Computed values

Interstitial H in Ga3Al2P5 (space group Cmc21) was studied in the study of a defect (r2SCAN, against HSE06's band edges), where its defect formation energy at mid-gap under the most favorable growth conditions equals 2.00 eV.

H–Si<sub>2</sub>–H with hole doping of 2.5×10¹³ cm⁻² under a strain of +2.1% was studied in our DFT code (LDA, charged gate), where its Stark shift of E<sub>g</sub> equals -5 meV and its capacitance-equivalent SiO₂ thickness equals 1.68 nm.

Within r2SCAN+rVV10, the (010) surface of Ba<sub>2</sub>InSbSe<sub>5</sub> (space group Cmc2<sub>1</sub>) is found to have a specific surface energy of 0.61 J/m2.

Within r2SCAN, Sr<sub>4</sub>Pd<sub>9</sub>Ag<sub>4</sub>H<sub>2</sub> (space group R-3m) is found to have a formation energy from the elements of -0.44 eV per atom.

Within r2SCAN, Si2O(BO3)2 (space group P-3) is found to have a net magnetization of 0.00 μB per atom.

Within VASP (PBE), In4P3As on InAs at +0.5% strain, cation first (remark: positive if it keeps its carrier in the second material) is found to have a valence band edge offset of 0.139 eV and a conduction band offset (CBO) of 0.355 eV.

KIO<sub>3</sub> (space group P2<sub>1</sub>3) was studied in r2SCAN+rVV10, where its net magnetization equals 0.00 μB per atom.

Na3AlBr6 (space group R-3) was studied in r2SCAN+rVV10, where its crystallographic density D<sub>x</sub> equals 3.54 g/cm3, its formation energy with respect to competing phases equals 68 meV atom⁻¹ and its E<sub>coh</sub> equals 3.13 eV per atom.

WSe<sub>2</sub> doped to 10^19.7 cm⁻³ with arsenic, grown at 1100 °C in 10^−3.5 bar of hydrogen with the anion chemical potential a fraction 0.15 of the way from the anion-poor to the anion-rich limit, and subsequently annealed at 425 °C was studied in HSE06 with charged-cell correction, where its acceptor binding energy equals 0.158 eV.

Within r2SCAN, 2H Cu<sub>3</sub>Al martensite is found to have a net magnetization of 0.00 μB per atom.

AlRh<sub>2</sub>V<sub>3</sub>O<sub>12</sub> (space group Cmcm) was studied in LDA, where its crystallographic density D<sub>x</sub> equals 4.75 g/cm3.

Li<sub>2</sub>TiCl<sub>6</sub> (space group P-31m) was studied in r2SCAN+rVV10, where its computed energy band gap equals 2.41 eV.

Zr<sub>3</sub>N<sub>3</sub>Br<sub>2</sub>Cl (space group C2/m) was studied in r2SCAN+rVV10, where its formation energy from the elements equals -2.03 eV per atom.

ErNiSb (space group P4/nmm) was studied in r2SCAN, where its average volume per atom equals 20.3 Å³/atom. Measurements on ErNiSb (F-43m) find a volume of 20.55 Å³/atom (diffraction).

Tc3As7 (space group Im-3m) (compare: mixture) was studied in BEEF-vdW against the same mixture, where its ΔE vs. competing-phase mixture (BEEF-vdW) equals -5 meV atom⁻¹.

The (0001) surface of WMo<sub>7</sub>N<sub>12</sub> (space group P1) was studied in r2SCAN, where its specific surface energy equals 2.35 J/m2.